DFT results

At the PBE+D3(BJ) level, fluorite-type LuH2 (Fm-3m) shows a volume of 10 Å³ per atom. In the lab, LuH2 (Fm-3m) shows a volume of 10.62 Å³/atom (diffraction).

At the PET-OMAD-S (machine-learned potential) level, CaCu5-type SrCu$_5$ shows a volume of 15 Å³ per atom. In the lab, SrCu5 (P6/mmm) shows a volume of 16.21 Å³/atom (diffraction).